Calculated properties

compound  space group  functional  result  measured
BrCl  Cmcm  r²SCAN+rVV10 shifted to the HSE06 gap  RI (long-wavelength limit) 2.29; electronic contribution to the dielectric constant 5.24; RI at 589 nm 2.46; long-wavelength birefringence 1.209; birefringence at 589 nm 1.467; ν_d 9.5  -
monoclinic K2LiInMo3O12  No. 4  r²SCAN shifted to the HSE06 gap  RI (long-wavelength limit) 1.83; electronic contribution to the dielectric constant 3.33; RI at 589 nm 1.86; long-wavelength birefringence 0.006; birefringence at 589 nm 0.006; ν_d 31  -
C6H10BF4N3O2  P21  r²SCAN+rVV10 shifted to the HSE06 gap  RI (long-wavelength limit) 1.60; electronic contribution to the dielectric constant 2.56; RI at 589 nm 1.62; long-wavelength birefringence 0.108; birefringence at 589 nm 0.115; ν_d 50  -
triclinic SrAg2NpCl8  No. 2  r²SCAN+rVV10 shifted to the HSE06 gap  RI (long-wavelength limit) 1.86; electronic contribution to the dielectric constant 3.47; RI at 589 nm 1.93; long-wavelength birefringence 0.106; birefringence at 589 nm 0.169; E_onset (direct absorption, α = 1/μm) 2.46 eV  -
tetragonal BaLa2S4  No. 122  r²SCAN+rVV10 shifted to the HSE06 gap  RI (long-wavelength limit) 2.52; electronic contribution to the dielectric constant 6.37; RI at 589 nm 2.68; long-wavelength birefringence 0.005; birefringence at 589 nm 0.012; ν_d 12  -
triclinic Rb2In2(Te4O10)(TeO3)2  No. 2  r²SCAN shifted to the HSE06 gap  RI (long-wavelength limit) 1.91; electronic contribution to the dielectric constant 3.64; RI at 589 nm 1.96; long-wavelength birefringence 0.134; birefringence at 589 nm 0.148; ν_d 26  -
trigonal Sr2H3Cl  No. 164  r²SCAN shifted to the HSE06 gap  RI (long-wavelength limit) 1.92; electronic contribution to the dielectric constant 3.68; RI at 589 nm 1.99; long-wavelength birefringence 0.065; birefringence at 589 nm 0.082; ν_d 18  -
monoclinic K3Ca2PaTe6  No. 12  r²SCAN+rVV10 shifted to the HSE06 gap  RI (long-wavelength limit) 2.36; electronic contribution to the dielectric constant 5.58; RI at 589 nm 2.62; long-wavelength birefringence 0.107; birefringence at 589 nm 0.188; E_onset (direct absorption, α = 1/μm) 2.49 eV  -
rhombohedral MnS2 (manganese disulphide)  No. 166  r²SCAN+rVV10 shifted to the HSE06 gap  RI (long-wavelength limit) 3.48; electronic contribution to the dielectric constant 12.1; RI at 589 nm 4.67; long-wavelength birefringence 0.695; birefringence at 589 nm 1.021; E_onset (direct absorption, α = 1/μm) 1.66 eV  MnS2 (hauerite, Pa-3): refractive index = 2.69 (single crystal, at 671 nm, lithium light); MnS2 (hauerite, pyrite type, Pa-3): electronic permittivity = 6.139 (infrared spectrum)
Cs3Ca2USe6  C2/m  r²SCAN+rVV10 shifted to the HSE06 gap  RI (long-wavelength limit) 2.22; electronic contribution to the dielectric constant 4.91; RI at 589 nm 2.37; long-wavelength birefringence 0.044; birefringence at 589 nm 0.081; E_onset (direct absorption, α = 1/μm) 2.77 eV  -
orthorhombic RbSm2CuSe4  No. 63  r²SCAN+rVV10 shifted to the HSE06 gap  RI (long-wavelength limit) 2.53; electronic contribution to the dielectric constant 6.38; RI at 589 nm 2.74; long-wavelength birefringence 0.129; birefringence at 589 nm 0.197; E_onset (direct absorption, α = 1/μm) 1.94 eV  -
SrCu2Se2  I4/mmm  r²SCAN shifted to the HSE06 gap  RI (long-wavelength limit) 2.87; electronic contribution to the dielectric constant 8.23; RI at 589 nm 3.33; long-wavelength birefringence 0.189; birefringence at 589 nm 0.566; E_onset (direct absorption, α = 1/μm) 1.87 eV  -
AgCoF4  P21/c  r²SCAN+U shifted to the HSE06 gap  RI (long-wavelength limit) 2.08; electronic contribution to the dielectric constant 4.31; RI at 589 nm 3.35; long-wavelength birefringence 0.566; birefringence at 589 nm 1.635; E_onset (direct absorption, α = 1/μm) 1.93 eV  -
tetragonal Li2BaCoO4  No. 121  r²SCAN+U shifted to the HSE06 gap  RI (long-wavelength limit) 2.03; electronic contribution to the dielectric constant 4.10; RI at 589 nm 2.15; long-wavelength birefringence 0.023; birefringence at 589 nm 0.009; ν_d 9.0  -
trigonal AsI3 (arsenous iodide)  No. 162  r²SCAN shifted to the HSE06 gap with spin–orbit coupling  RI (long-wavelength limit) 3.00; electronic contribution to the dielectric constant 9.00; RI at 589 nm 3.77; long-wavelength birefringence 0.210; birefringence at 589 nm 0.555; E_onset (direct absorption, α = 1/μm) 2.22 eV  AsI3 (D0_5 type, R-3): refractive index = 2.59 (single crystal, in the basal plane); AsI3 (R-3): electronic permittivity = 4.8 (in the basal plane)
monoclinic Re2SCl12  No. 11  r²SCAN+rVV10 shifted to the HSE06 gap  RI (long-wavelength limit) 2.15; electronic contribution to the dielectric constant 4.61; RI at 589 nm 2.29; long-wavelength birefringence 0.179; birefringence at 589 nm 0.275; E_onset (direct absorption, α = 1/μm) 2.63 eV  -
orthorhombic LaGaOSe2  No. 29  r²SCAN shifted to the HSE06 gap  RI (long-wavelength limit) 2.50; electronic contribution to the dielectric constant 6.23; RI at 589 nm 2.65; long-wavelength birefringence 0.171; birefringence at 589 nm 0.216; E_onset (direct absorption, α = 1/μm) 3.01 eV  -
orthorhombic In5As3Se3  No. 25  r²SCAN+rVV10 shifted to the HSE06 gap  RI (long-wavelength limit) 2.93; electronic contribution to the dielectric constant 8.60; RI at 589 nm 3.25; long-wavelength birefringence 0.020; birefringence at 589 nm 0.130; E_onset (direct absorption, α = 1/μm) 1.27 eV  -
triclinic FrCoF4  No. 2  r²SCAN+U shifted to the HSE06 gap  RI (long-wavelength limit) 1.57; electronic contribution to the dielectric constant 2.45; RI at 589 nm 1.59; long-wavelength birefringence 0.079; birefringence at 589 nm 0.089; ν_d 36  -
rhombohedral Na3MnIn3S8  No. 166  r²SCAN shifted to the HSE06 gap  RI (long-wavelength limit) 2.56; electronic contribution to the dielectric constant 6.55; RI at 589 nm 3.04; long-wavelength birefringence 0.248; birefringence at 589 nm 0.852; E_onset (direct absorption, α = 1/μm) 1.69 eV  -
triclinic Ag9AlS6  No. 1  r²SCAN shifted to the HSE06 gap  RI (long-wavelength limit) 2.86; electronic contribution to the dielectric constant 8.20; RI at 589 nm 3.03; long-wavelength birefringence 0.069; birefringence at 589 nm 0.119; E_onset (direct absorption, α = 1/μm) 1.08 eV  -
orthorhombic CuInSnSe4  No. 74  r²SCAN+rVV10 shifted to the HSE06 gap  RI (long-wavelength limit) 3.33; electronic contribution to the dielectric constant 11.1; RI at 589 nm 3.18; long-wavelength birefringence 0.133; birefringence at 589 nm 0.269; E_onset (direct absorption, α = 1/μm) 0.84 eV  -
tetragonal C20H20S4Sn  No. 82  r²SCAN+rVV10 shifted to the HSE06 gap  RI (long-wavelength limit) 1.84; electronic contribution to the dielectric constant 3.38; RI at 589 nm 1.89; long-wavelength birefringence 0.132; birefringence at 589 nm 0.146; ν_d 24  -
rhombohedral K2YbBe2F8  No. 166  r²SCAN shifted to the HSE06 gap  RI (long-wavelength limit) 1.44; electronic contribution to the dielectric constant 2.06; RI at 589 nm 1.44; long-wavelength birefringence 0.005; birefringence at 589 nm 0.004; ν_d 65  -